Simulation summary

When PdPtSi (space group I-4m2) is calculated with MS2, the density of states within about 0.4 eV of the Fermi level is 0.396 states/eV per atom.
When the (100) surface of β-Ga2O3 (space group C2/m) (6.0 Å film) is calculated with PBEsol, the ionization potential is 7.10 eV.
When SnHfSi2O8 (space group Imm2) is calculated with PBEsol, the mean distance from Hf to its 6 nearest neighbours is 2.042 Å.
We ran r2SCAN+rVV10 on ScGe2SbS5 (space group P3m1) and found that its formation energy is -0.80 eV/atom.
We ran r2SCAN on the (100) surface of ThCu2Si2 (space group P4/nmm) (6.1 Å film) and found that its mean distance to the nearest neighbour is 2.513 Å, its distance between the film's outermost nuclei is 4.398 Å and its shortest distance between two atoms is 2.350 Å.
We ran LDA on a 2D sheet of NiPS3 (space group C2/m) (1 layer) (remark: not the ground state) and found that its work function is 5.28 eV.
When ordered Ba0.5Sr0.5Zr0.5Ti0.5O3 (space group F-43m) is calculated with PBE, the elastic Debye temperature is 563.8 K.
When Ga2AlLuO6 (space group Cm) is calculated with PBE (remark: doubtful: it includes the strain energy of another functional's geometry), the formation energy is -2.37 eV/atom.
When a thin film exposing the (001) face of ZrO2 (about 14 Å thick, with Se for the outermost O) is calculated with HSE06@PBE, the calculated smallest direct gap is 3.009 eV.
When Ni4PtRuSi6 (space group I-42m) is calculated with PBEsol, the density of states within about 0.4 eV of the Fermi level is 0.488 states/eV per atom.
When Cs4Au7Sn2 (space group R-3m) is calculated with PET-OMat-S (machine-learned potential), the volume is 33.1 Å³/atom. Experimentally, it has a volume of 30.41 Å³/atom (diffraction).
When the neutral H_i defect in CaSr2F6 (space group P-3m1) (36-atom cell, from the pure elements) is calculated with PET-OMat-S+D3(BJ) (machine-learned potential), the formation energy is 2.33 eV.
We ran MACE-MPA-0+D3(BJ) (machine-learned potential) on the Sb_S defect (site 5 of 5) in ordered MoS1.25Se0.75 (space group P3m1) (1 in 15) and found that its substitution energy is 2.12 eV.
When a neutral Sb vacancy (next to 1 S and 5 Te) in a sheet of Sb4S3Te3 (20-atom cell, from the pure elements) is calculated with PBEsol, the formation energy is 1.13 eV.
We ran PBEsol on the neutral V_N defect in Ge3N4 (space group I-43d) (28-atom cell) (remark: doubtful) and found that its calculated widest gap near the Fermi level is 0.951 eV.
We ran PBEsol on the (110) surface of NiCuAl2 (space group P4/mmm) (8.2 Å film) and found that its density of states within about 0.2 eV of the Fermi level is 0.367 states/eV per atom.
We ran r2SCAN on the As_Se defect in Cd6S5Se (space group P3m1) (1 in 4) (remark: doubtful: the moment doesn't fit the electron count, so bands are partly filled on this k-mesh) and found that its net spin moment of the cell is 0.778 μB and its largest spin moment on one atom is 0.233 μB.
We ran revPBE on a (100) film of NaFeAs (about 8 Å thick (on the ordered crystal's own axes), with Sn for the outermost As) and found that its work function is 3.39 eV.
When WTeO6 (space group R-3) (under +1% of biaxial strain in the (0001) plane (on the ordered crystal's own axes)) is calculated with HSE06@PBE, the calculated widest gap near the Fermi level is 3.006 eV and the calculated gap between filled and empty levels is 3.006 eV.
When a 2D sheet of PdPtS4 (space group P2/m) (2 layers) is calculated with PBE+D3(BJ), the mean distance to the nearest neighbour is 2.383 Å, the height between the outermost atoms is 7.184 Å and the mean spacing of the layers is 4.705 Å.
We ran HSE06 on ZrNiF6 (space group Fm-3m) (remark: doubtful) and found that its calculated widest gap near the Fermi level is 6.326 eV.
When Sn3SSe5 (space group Cm) is calculated with r2SCAN+D3(BJ), the hole mass (harmonic mean over directions) is 0.442 m_e.
We ran WC on Zr2SiGe (space group Pmn21) and found that its density of states within about 0.4 eV of the Fermi level is 0.300 states/eV per atom.
When AuCuZr4Se8 (space group F-43m) is calculated with PBE (remark: doubtful: it includes the strain energy of another functional's geometry), the energy of mixing from Zr2CuSe4 and Zr2AuSe4 in the Fd-3m structure is 4.828 meV/atom.